Ni3O4 in Fd-3m | PET-OMat-S (machine-learned potential) | V/N: 10 Å³/atom
VTaK₂O₆ in Fm-3m | PET-OMAD-S (machine-learned potential) | V/N: 12 Å³/atom
α-quartz GeO₂ | PBE | V/N: 14 Å³/atom; vs measured: volume 13.54 Å³/atom (298 K, diffraction)
NbScSr₂O₆ in P4/mmm | PBEsol | V/N: 13 Å³/atom